Calculated properties

Formula  Space group  Case  Method  Remark  Result  measured
ordered Ga0.5Al0.5Bi  P3m1  -  GGA-PBEsol  -  lowest optical phonon at the zone centre (negative if imaginary) 25.93 cm⁻¹  -
MgCuP  Pnma  neutral copper vacancy, periodic cell with 24 atoms  r2SCAN+rVV10  -  computed widest gap near the Fermi level 0.356 eV; computed gap between filled and empty levels 0.000 eV  -
hcp Ru(10-10) surface  P63/mmc  film 7.1 angstroms in thickness  GGA-PBE  -  surface energy 2.94 J/m2  -
Li3Bi  P63/mmc  -  HSE06+D3(BJ)  -  computed smallest direct gap 1.372 eV  -
ZrSiC2  R3m  (11-20) surface, 9.9 Å film  GGA-PBEsol  doubtful: it includes the strain energy of another functional's geometry  surface energy 1.48 J/m2  -
In2Ge2O7  Fd-3m  magnesium substituting for indium, substituted fraction x = 1/8  GGA-PBE  -  substitution energy -0.87 eV  -
fcc Ni  -  platinum at a substitutional site, substituted fraction x = 1/27  GGA-PBE  -  substitution energy -0.16 eV  -
CaAgAs  P-62m  -  AM05  -  volume 20.7 Å³/atom  volume = 21.32 Å³/atom (diffraction)
Fe2VN3  P3m1  -  GGA-PBE  -  computed band gap 0.00 eV  -
ordered Sc2In0.5Ga0.5  P-6m2  -  GGA-PBEsol  -  density of states within about 0.2 eV of the Fermi level 1.335 states/eV per atom  -
In5AlAs6  P1  neutral aluminum on the arsenic site (site 1 of 6), periodic cell with 36 atoms  r²SCAN  -  mean outward shift of the defect site's first shell of neighbours 0.030 Å; largest shift of a host atom 0.146 Å  -
norsethite BaMgC2O6(11-20) surface  R-3m  film 7.5 angstroms in thickness  PBE0@PBE  -  electron affinity 1.71 eV  -